Computed values

- Ni2GeSi in Pmm2: DFT (PBE) density of states within about 0.4 eV of the Fermi level 0.468 states/eV per atom
- Hf2ZrC3 in P-3m1, (10-10) surface, 5.7 Å film: r²SCAN+SOC density of states within about 0.2 eV of the Fermi level 0.639 states/eV per atom
- ordered WS1.5Te0.5 in Pmn21, nanosheet, 2-layer slab: PBE+D3(BJ) (remark: doubtful) electron affinity 5.02 eV
- θ-Al2O3 in C2/m, (001) surface, 16.5 Å film: PBEsol+D3 electron affinity 3.99 eV; vs lab value: Al2O3 (phase not stated): electron affinity = 1.92 eV
- GaBP2 in Pmc21: DFT (PBE) formation energy -0.24 eV per atom
- AlGaAsSb in R3m, (11-20) surface, thickness t = 8.5 Å: DFT (PBE) electron affinity 3.98 eV
- indium bismuthide, thin film exposing the (100) face, roughly 12 Å in thickness, outermost Bi sites occupied by As: DFT (PBEsol) work function 4.29 eV
- 2H-TaS2 in P63/mmc, sheet, 3 layers: DFT-LDA density of states within about 0.2 eV of the Fermi level 0.747 states/eV per atom
- ordered Ga0.5Al0.5Sb in P3m1, (11-20) surface, thickness t = 4.4 Å: PBE0@PBE electron affinity 3.21 eV
- PdFeSi4 in R-3m, Ni dopant on a Pd site, sublattice concentration 1/4: r2SCAN meta-GGA substitution energy -0.23 eV
- tantalum diarsenide in C2/m, (100) surface, thickness t = 8.1 Å: DFT (PBEsol) work function 4.69 eV
- ordered Zr0.5Ti0.5O2 in I-4m2, (100) surface, thickness t = 5.8 Å: HSE06 hybrid DFT calculated smallest direct gap 4.464 eV; vs lab value: bulk Zr0.5Ti0.5O2 (alloy, Pbcn): band gap = 3.65 eV (diffuse reflectance at room temperature)
- In2AuSb3 in Imm2: PET-OMAD-S (machine-learned potential) volume 32.3 Å³ per atom
- Ag, (0001) film, about 7 Å thick: RPBE work function 4.35 eV
- AuPt3 in Pm-3m, (111) surface, thickness t = 9.3 Å: DFT (PBE) work function 5.60 eV
- BaSrRhO4 in I4mm: MACE-MPA-0 (machine-learned potential) volume 15.1 Å³ per atom